Calculated properties

We ran GGA-PBE on As substituting for C (site 4 of 4) in GeSi3C4 (P3m1) (1 in 16) and found that its substitutional energy is 3.65 eV.

We ran EAM (force field) on the (110) surface plane of fcc Cu (3.8 Å thick film) and found that its surface energy γ is 1.42 J/m². Experimentally, Cu (Fm-3m) has a mean surface energy of 1.75 J/m² (in ultra high vacuum or helium).

We ran GGA-PBEsol on the (10-10) surface of FeBC (P63mc) (4.7 Å film) (remark: doubtful: it includes the strain energy of another functional's geometry) and found that its surface energy γ is 2.42 J/m².

When Ba substituting for Sr in SrPtSi (P213) (1 in 8) is calculated with GGA-PBEsol, the substitutional energy is 0.18 eV.

We ran GGA-PBEsol on the (11-20) surface plane of ordered AlP0.75Sb0.25 (#160) (8.0 Å thick film) and found that its CBM depth below vacuum is 4.41 eV.

When the vanadium selenide VSe (#194) is calculated with GGA-PBEsol, the lattice constant a is 3.651 Å, the cell length c is 5.761 Å, the D_calc is 6.488 g/cm³, the mean nearest-neighbour distance is 2.553 Å and the shortest interatomic distance is 2.553 Å. Measurements on it find a = 3.66, c = 5.95 Å (NiAs type, 298 K).

We ran MACE-MPA-0 (machine-learned potential) on a neutral Mn antisite on the Al site in NbMn2Al intermetallic (#225) (relative to the pure elements, supercell of 32 atoms) and found that its E_form is 1.32 eV.

We ran GGA-PBEsol on the (11-20) surface plane of ZrCrCN (#156) (7.6 Å thick film) and found that its DOS near E_F (about ±0.2 eV) is 0.584 states/eV per atom, its spin polarization around the Fermi energy is 9.81 % and its maximum atom-resolved spin moment is 0.881 μ_B.

When Ti2SeS2Te (#156) is calculated with rev-vdW-DF2 (remark: doubtful: it includes the strain energy of another functional's geometry), the formation energy is -1.08 eV atom⁻¹.

When FeTi2S2Se2 (#12) is calculated with GGA-PBEsol, the shortest interatomic distance is 2.290 Å.

When substitutional Pb on the Ag site (next to 1 Ag and 6 In) in silver indium antimonide Ag3In4Sb (#6) (8.33% Pb-doped) is calculated with GGA-PBEsol, the DOS near E_F (about ±0.4 eV) is 0.365 states/eV per atom.

When substitutional Sn on the In site in InAlAsSb (#156) (sublattice concentration 1/9) is calculated with GGA-PBE, the theoretical ε(lowest unoccupied) − ε(highest occupied) is 0.000 eV.

When substitutional C on the Ge site (site 3 of 3) in ordered Ge0.375Si0.625 (#160) (sublattice concentration 1/12) is calculated with GGA-PBEsol, the lattice constant a is 3.860 Å, the cell length c is 37.68 Å, the mean distance between the dopant and its 4 nearest neighbours is 2.037 Å and the atomic volume change ΔΩ/Ω_0 is -4.005 %.

We ran RPBE+D3 on the (110) surface plane of CuAl intermetallic (#123) (8.2 Å thick film) and found that its DOS near E_F (about ±0.2 eV) is 0.383 states/eV per atom.

We ran r²SCAN on a neutral Si antisite on the Ge site in zinc-blende Si0.5Ge0.5 (#216) (supercell size: 32 atoms) and found that its mean outward displacement of first-shell atoms from the defect site is -0.034 Å and its displacement d_max of the most displaced host atom is 0.034 Å.

When substitutional K on the Ag site in silver gold fluoride AgAuF4 (#69) (sublattice concentration 1/4) is calculated with GGA-PBEsol, the substitutional energy is -4.20 eV.

When Ba2SrPbF4Cl2I2 (#6) is calculated with WC (remark: doubtful: it includes the strain energy of another functional's geometry), the ΔH_mix relative to BaSrF2ClI (Pm) and BaPbF2ClI (Pm) is -6.982 meV per atom.

We ran PBE+D3 on InSn3 (Fm-3m) (remark: doubtful: the k-mesh, or the interpolation on it, may be too coarse) and found that its volume per atom is 27.9 Å³/atom.

When the magnesium tin nitride MgSnN2 (#156) is calculated with SCAN, the theoretical band-gap energy is 0.00 eV. Experiment gives MgSnN2 (alloy, Fm-3m) a band gap of 2.3 eV.

We ran GGA-PBEsol on N substituting for O (site 2 of 6) in Hf3ZrO8 (Pmm2) (6.25% N) and found that its lattice constant a is 3.572 Å, its cell parameter along the b axis is 7.238 Å, its cell length c is 5.132 Å, its mean distance between the dopant and its 2 nearest neighbours is 2.079 Å and its atomic volume change ΔΩ/Ω_0 is 0.646 %.

When the (11-20) surface of CaIn2 (P63/mmc) (9.7 Å film) is calculated with LDA (remark: doubtful), the DOS near E_F (about ±0.2 eV) is 0.592 states/eV per atom.

When the sodium barium strontium phosphide Na3Ba2SrP3 (#38) is calculated with r²SCAN+SOC, the volume per atom is 27.4 Å³/atom.

When the (110) surface plane of B2 RuAl (#221) (4.2 Å thick film) is calculated with GGA-PBEsol, the DOS near E_F (about ±0.2 eV) is 1.528 states/eV per atom.

We ran LDA on an isolated sheet of α-SnO (#129) (1L) and found that its CBM depth below vacuum is 2.71 eV. In experiments on SnO (P4/nmm), the electron affinity is 3.8 eV (printed film about 4 nm thick, UPS).